Simulation summary

- CsKTe (R-3m): r²SCAN+D4 (remark: doubtful) harmonic mean of the directional hole effective masses 4.734 mₑ
- NBrCl (P-1, no. 2), +0.8% isotropic strain within the (100) plane: GW (G₀W₀@HSE06) calculated smallest valence-to-conduction band gap at the same k-point 5.092 eV
- Ca₅AsP₇ (Cm, no. 8): PBEsol lowest optical phonon frequency at Γ (imaginary shown as negative) 96.43 cm⁻¹
- NaInS2 (C2): r²SCAN length of lattice vector a 6.367 Å, lattice parameter b 4.361 Å, unit-cell parameter c 6.779 Å, density 3.642 g/cm³, average nearest-neighbor distance ⟨d_NN⟩ 2.571 Å, conventional unit cell angle β 102.0 °
- NbS (P-6m2, no. 187): PBEsol C33 395.5 GPa, C44 129.1 GPa, Voigt-Reuss-Hill Poisson ratio ν_VRH 0.270, longitudinal wave speed c_L in a polycrystal 7.078 km/s, S-wave velocity of the polycrystalline material 3.976 km/s, θ_D^el 532.4 K
- Zn₃Ge₃P₃SbAs₂ (Cm, no. 8): vdW-DF-cx (remark: doubtful: it includes the strain energy of another functional's geometry) enthalpy of mixing ΔH_mix from the R3m end members ZnGePAs and ZnGePSb 0.027 meV per atom
- SrMgPdSi2 (I-4m2): HISS+SOC density of states N(E) averaged over approximately E_F ± 0.2 eV 0.243 states/eV per atom
- KNaTl₂Si₂ (P4mm, no. 99): HSE06 (remark: doubtful: it includes the strain energy of another functional's geometry) heat of formation 0.22 eV per atom
- beta-MoSi2 (P6222), +5.4% shear strain between [1-100] and [0001]: PBEsol energy relative to the unstrained structure 17.80 meV per atom, shear component of the stress tensor 7.944 GPa
- Ga5As3Sb2 (I-4m2): r²SCAN heat of formation -0.34 eV per atom
- Pt₂GeO₆ (C2/m, no. 12): r²SCAN+rVV10 (remark: doubtful) harmonic mean of the directional hole effective masses 2.156 mₑ
- PbGeSi6 (Amm2): r²SCAN average volume per atom 22.5 A^3/atom
- ZrNi₂B₂ (I4/mmm, no. 139): PBEsol+SOC density of states N(E) averaged over approximately E_F ± 0.2 eV 0.568 states/eV per atom
- InAl₂BSb₄ (Amm2, no. 38): PBEsol calculated band-gap energy 0.00 eV
- TaNiSb (P6₃/mmc, no. 194): PET-OMat-S (machine-learned potential) lowest optical phonon frequency at Γ (imaginary shown as negative) -60.66 cm⁻¹
- TiNbRu₂ (P4/mmm, no. 123), +3.6% shear, axes [100] and [001]: PBEsol density of states N(E) averaged over approximately E_F ± 0.2 eV 1.020 states/eV per atom, avg. Fermi velocity v_F 3.227 10⁵ m/s, energy relative to the unstrained structure 5.422 meV per atom, shear component of the stress tensor 3.179 GPa
- HfZr3Pd8 (Immm): OFR2 average volume per atom 16.8 A^3/atom
- ZrAuAg₂ (I-4m2, no. 119): EAM (force field) (remark: doubtful: it relaxed to a cell whose proportions differ from the given one's by over 8%) C44 50.30 GPa, Voigt-Reuss-Hill Poisson ratio ν_VRH 0.404, longitudinal wave speed c_L in a polycrystal 3.639 km/s, S-wave velocity of the polycrystalline material 1.459 km/s, θ_D^el 185.7 K
- L12 Fe3Ga (Pm-3m), +2% biaxial strain in the (001) plane: optB86b-vdW density of states N(E) averaged over approximately E_F ± 0.2 eV 0.527 states/eV per atom, avg. Fermi velocity v_F 2.800 10⁵ m/s, spin polarization P close to the Fermi level -19.14 %, highest spin moment of any atom 2.366 μB, energy relative to the unstrained structure 2.018 meV per atom, avg. in-plane stress (+ = tension) 1.481 GPa [measured: unstrained Fe3Ga (Fm-3m): ordered moment 1.7 μB (for Fe)]
- Ga₂AlAsSb₂ (Imm2, no. 44): LAK harmonic mean of the directional hole effective masses 0.154 mₑ
- LaIn₂ (Imma, no. 74): AM05 average volume per atom 27.3 A^3/atom
- Rb2CuAgZn2Se4 (C2/m), -0.8% uniaxial strain along [100]: PBEsol calculated band-gap energy 1.58 eV
- LiYNiSi (F-43m): PBEsol lowest optical phonon frequency at Γ (imaginary shown as negative) 174.6 cm⁻¹
- TiRuRhMg (F-43m, no. 216): PBEsol θ_D^el 434.3 K
- NiPt₃Al₈ (Pm-3m, no. 221): PBEsol (remark: doubtful; without LO-TO splitting) maximum zone-center phonon frequency (no LO-TO splitting) 328 cm⁻¹
- La₂PtGe (Amm2, no. 38): HSE06 average volume per atom 26.5 A^3/atom
- AgSnBi (F-43m, no. 216): r²SCAN heat of formation 0.13 eV per atom
- MgV₂Br₆ (C2/m, no. 12): r²SCAN+D3(BJ) (remark: not the ground state; doubtful) harmonic mean of the directional hole effective masses 4.899 mₑ
- Pt3Ag5 (R-3m): EAM (force field) C44 42.94 GPa, Voigt-Reuss-Hill Poisson ratio ν_VRH 0.362, longitudinal wave speed c_L in a polycrystal 4.002 km/s, S-wave velocity of the polycrystalline material 1.860 km/s, θ_D^el 250.0 K
- NaLa₂InTe₄ (P2/m, no. 10): r²SCAN (remark: without LO-TO splitting) maximum zone-center phonon frequency (no LO-TO splitting) 146 cm⁻¹
- β-WO₃ (Pbcn, no. 60), uniaxial strain ε = +1% along [100]: r²SCAN energy relative to the unstrained structure 0.863 meV per atom, applied uniaxial stress (σ > 0 for tension) 0.162 GPa
- AlScCu₂O₂Te₂ (P4mm, no. 99): HSE06 calculated band-gap energy 0.00 eV